First-principles data

When the (100) ε-Cu3Sn surface [Pmmn] (slab thickness = 4.3 Å) is calculated with DFT (LDA), the WF is 4.74 eV.
We ran DFT (LDA) on the (001) MnP-type NiSi surface (slab thickness = 5.6 Å) and found that its WF is 4.38 eV. Measurements on NiSi (Pnma) find a work function of 4.84 eV.
We ran DFT-PBEsol on the (010) surface of HfTaNbC3 [Imm2] (9.0 Å film) and found that its WF is 3.53 eV.
When the (010) surface of NiGe [Pmmn] (5.0 Å film) is calculated with DFT (r2SCAN), the WF is 4.41 eV.
We ran PBE+D3(BJ) on a two-dimensional structure of TiPtSe3Te [Cm] (1-layer) (remark: doubtful) and found that its WF is 4.45 eV.
When the (010) KLaAl8 surface [C2/m] (slab thickness = 4.4 Å) is calculated with DFT-PBE, the WF is 3.65 eV.
When the (010) surface of Zr2NiZnAl2 [C2/m] (3.8 Å film) is calculated with vdW-DF-C09, the WF is 3.86 eV.
We ran DFT (r2SCAN) on the (010) ordered Mg0.25Cd0.25Zn0.5O surface [Amm2] (slab thickness = 3.9 Å) and found that its WF is 5.79 eV.
We ran DFT-PBE on a two-dimensional structure of TaSe2 [P63/mmc] (2-layer) and found that its WF is 5.46 eV. In experiments on TaSe2 (P63/mmc), the work function is 5.5 eV (film, 4 layers, in-situ ultraviolet photoemission).
We ran PW91 on P_Se in a sheet of Sb2SeTe2 (1/7 substitution) (remark: doubtful) and found that its WF is 5.01 eV.
When a two-dimensional structure of ordered NbWS2Te0.5Se1.5 is calculated with DFT-PBEsol, the WF is 5.69 eV.
When the (001) B20 CoSi surface [P213] (slab thickness = 8.9 Å) is calculated with PW91, the WF is 4.56 eV. Measurements on CoSi (P213) find a work function of 4.87 eV (polycrystal).
We ran WC on a sheet of LuNbSe6 [Pm] (2 layers) (remark: doubtful) and found that its WF is 5.45 eV.
When the (11-20) TiTaC2 surface [R-3m] (slab thickness = 9.3 Å) is calculated with DFT-PBE, the WF is 3.98 eV.
We ran PW91 on a (001)-oriented slab of CoPtNi (~13 Å thick ({0001} of the parent hexagonal lattice), outermost Pt replaced by Au) and found that its WF is 5.11 eV.
We ran PBE+D3(BJ) on a two-dimensional structure of vulcanite (CuTe) (1-layer) and found that its WF is 4.34 eV.